Mo6SnPb [P4/mmm] / HSE06 / volume 16.7 A^3/atom
Cr₃Pd [Pm3̄n] / SCAN+rVV10 / volume 12.0 A^3/atom
B2 NiAl [Pm3̄m] / HISS / volume 11.6 A^3/atom [measured: volume 11.96 Å³/atom (diffraction)]
cubic CsPbBr₃ / PET-OMat-S (machine-learned potential) / volume 43.3 A^3/atom [measured: volume 40.45 Å³/atom (diffraction)]